DFT results

Calculations on monoclinic GeSi2N4 (Pm) (at 1.5 GPa) with HSE06@PBE yield a calculated smallest direct gap of 5.458 eV.
Calculations on GeSi2C2 (R3m) with rVV10 yield a volume of 14 Å³/atom.
Calculations on monoclinic Mo4TaTi (P2/m) (+0.75% biaxial strain in the (001) plane) with r2SCAN yield an a-axis length of 2.828 Å, a length of lattice vector b of 4.487 Å, a unit-cell edge length c of 7.652 Å, a mass density of 10.48 g/cc, an average nearest-neighbour interatomic distance of 2.702 Å and a minimum distance from Ti to its nearest neighbors of 2.717 Å.
With MACE-MPA-0 (machine-learned potential), we obtain for zinc-blende ScN (F-43m) a bulk modulus B of 142 GPa. Experiment gives ScN (Fm-3m) a bulk modulus of 221 GPa (powder, synchrotron XRD in a diamond anvil cell to 53.9 GPa).